1. C5 Ta4 V1 (Immm): PET-OMat-S (machine-learned potential) Hill-averaged shear modulus G_H 175.7 GPa, VRH-averaged elastic modulus E 442.4 GPa, Voigt-Reuss-Hill Poisson ratio ν_VRH 0.259, speed of sound (longitudinal, polycrystalline) 6.505 km s⁻¹, isotropic aggregate V_S 3.712 km s⁻¹, θ_D from elastic constants 554.4 K
2. ordered PtGe0.5Si0.5 (Pmma), (100) surface, t_film = 7.4 Å: PBEsol E_surf 0.86 J/m2
3. dhcp Co (P63/mmc), (0001) surface, 13.9 Å film: LDA (remark: doubtful: it includes the strain energy of another functional's geometry) E_surf 2.67 J/m2; vs measured: Co (Fm-3m): mean surface energy 1.95 J/m² (solid at melting point)
4. O6 Sn5 Zn1 (Pmm2): vdW-DF (remark: doubtful: it includes the strain energy of another functional's geometry) enthalpy of formation -1.26 eV/atom
5. ordered Na0.5Li0.5Cl (P4/mmm), (110) surface, t_film = 5.4 Å: PBEsol calculated bandgap 5.41 eV
6. Ge5 Hf1 N4 O6 (Cm): PBEsol effective mass of electrons 0.25 m₀
7. Al1 As5 Ga2 In2 (Cm): PBEsol (remark: doubtful: the gap is so narrow that the bands may be inverted) hole effective mass (harmonic mean over directions) 0.050 m₀
8. Zr2Zn (I4/mmm), (100) surface, 6.6 Å film: PBE work function Φ 3.77 eV
9. InGaP2 (P3m1), (11-20) surface, 8.0 Å film: PBE+D3(BJ) ionization potential (IP) 5.42 eV
10. Nb2WCN2 (Amm2): PET-OMat-S (machine-learned potential) (remark: without LO-TO splitting) maximum zone-center phonon frequency (no LO-TO splitting) 634 cm-1
11. Co2 Sn1 V1 (Fm-3m), (110) surface, t_film = 6.3 Å: PBEsol average DOS within approximately ±0.2 eV of the Fermi level 1.177 states/eV per atom, spin polarization near E_F 27.07 %, highest spin magnetic moment among all atomic sites 0.551 μ_B
12. C1 Ge1 Si2 (R3m), (11-20) surface, t_film = 5.2 Å: SevenNet-l3i5 (machine-learned potential) E_surf 0.77 J/m2
13. N1 Zr1, (10-10) film, thickness ~8 Å, P replacing the outermost N atoms: PBEsol work function Φ 4.88 eV
14. ordered Si0.5Ge0.5 (P-3m1), point defect V(Ge)^{×} (next to 1 Ge and 3 Si), 32-atom supercell at -1.2% (0001) epitaxial strain: LDA (remark: doubtful) cell spin magnetic moment 0.000 μ_B
15. ordered Ge1.5Si1.5N4 (P-6), point defect V(Si)^{×}, 28-atom supercell: PBE+D3(BJ) (remark: doubtful: the moment doesn't fit the electron count, so bands are partly filled on this k-mesh) cell spin magnetic moment 3.645 μ_B, highest spin magnetic moment among all atomic sites 0.849 μ_B
16. C2 Sc1 Ta1 (R-3m), (11-20) surface, t_film = 7.9 Å: PBEsol work function Φ 3.94 eV
17. Al, (111) film, thickness ≈ 12 Å: PBE work function Φ 4.10 eV
18. Bi3 Sb3 Se4 Te5 (Cm): MACE-MPA-0+D3(BJ) (machine-learned potential) lowest zone-center optical phonon frequency (negative if imaginary) 38.25 cm-1
19. O2 Si1, (110) film, thickness ~12 Å, Se replacing the outermost O atoms: LDA work function Φ 3.63 eV
20. ordered AlTe0.5Se0.5, point defect V(Te)^{×} in a sheet, 36-atom supercell: MS2 (remark: doubtful) electron affinity χ 4.11 eV
21. B1 Ni2 (I4/mcm), point defect N(B), substitution level 1/8: r2SCAN+rVV10 average DOS within approximately ±0.4 eV of the Fermi level 0.624 states/eV per atom
22. CsKF2 (P4/mmm): PBEsol average volume per atom 23.2 Å³ per atom
23. ordered Ge0.8Si0.2 (C2/m), (100) surface, H-terminated 17.1 Å slab: HSEsol (remark: doubtful: the cell's symmetry or starting geometry may have kept it from a lower structure) calculated bandgap 1.31 eV; vs measured: bulk Ge0.8Si0.2 (diamond, random alloy, Fd-3m): band gap 0.85 eV (300 K)
24. As1 Ca1 Hg1 (P-62m): revPBE+D3(BJ) (remark: doubtful: it includes the strain energy of another functional's geometry) enthalpy of formation -0.66 eV/atom